According to PBEsol+D3, Ga$_{5}$InN$_{6}$ [P3m1] has a calculated smallest direct gap of 0.872 eV.
According to LDA, Mo$_{3}$V$_{2}$Zr [Cmmm] has a density of states within about 0.2 eV of the Fermi level of 0.995 states/eV per atom.
At the PBEsol+SOC level, O$_{6}$RuSr$_{2}$Zn [I4/m] shows a density of states within about 0.2 eV of the Fermi level of 0.432 states/eV per atom, a largest spin moment on one atom of 1.224 μB and a largest orbital moment on one atom, in size of 0.059 μB.
According to LDA, BaPtSn$_{2}$ [R-3m] has a density of states within about 0.2 eV of the Fermi level of 0.380 states/eV per atom and a mean Fermi velocity of 6.685 10⁵ m/s.
At the MS-PBEl level, V$_{5}$W$_{3}$ [Cmmm] (in the unit cell of Ta$_{5}$W$_{3}$) shows a density of states within about 0.2 eV of the Fermi level of 1.477 states/eV per atom.
At the SCAN level, CaGaLuSi [Amm2] (remark: doubtful) shows a mean Fermi velocity of 3.148 10⁵ m/s.
According to r2SCAN, ordered Al$_{0.25}$In$_{0.75}$N [P-43m] has a shear modulus (Hill average) of 68.74 GPa, a Young's modulus (Hill average) of 179.8 GPa, a highest zone-centre vibration of the computed cell of 647.9 cm⁻¹, an energy of mixing from AlN and InN in the F-43m structure of 38.42 meV/atom, a Poisson's ratio (Hill average) of 0.308 and a Vickers hardness (empirical estimate) of 10.38 GPa.
At the vdW-DF-cx level, FePb$_{2}$ [Fmmm] (remark: doubtful: it includes the strain energy of another functional's geometry) shows a formation energy of 0.29 eV per atom.
As measured, unstrained ZnS (phase not stated) has a static permittivity of 8.3 (300 K). At the PBEsol level, 8H-ZnS [P63mc] (+0.8% biaxial strain in the (11-20) plane) shows a static dielectric constant of 9.1.
Experiment gives unstrained CaF2 (Fm-3m) a volume of 13.59 Å³/atom (diffraction). According to PBEsol, CaF$_{2}$ [Fm-3m] (ε_[111] = -0.75%, uniaxial) has a volume of 13.3 Å³ per atom.
In experiments on unstrained BCr (orthorhombic, Bf type, Cmcm), the band gap is 0 eV (metallic, no gap). At the HSE06 level, BCr [Cmcm] (+1.2% shear deformation between [100] and [010]) shows a calculated band gap of 0.00 eV.
At the HSE06+D3(BJ) level, GeS$_{6}$Se$_{2}$Si$_{3}$ [P1] shows an electron effective mass of 0.80 electron masses.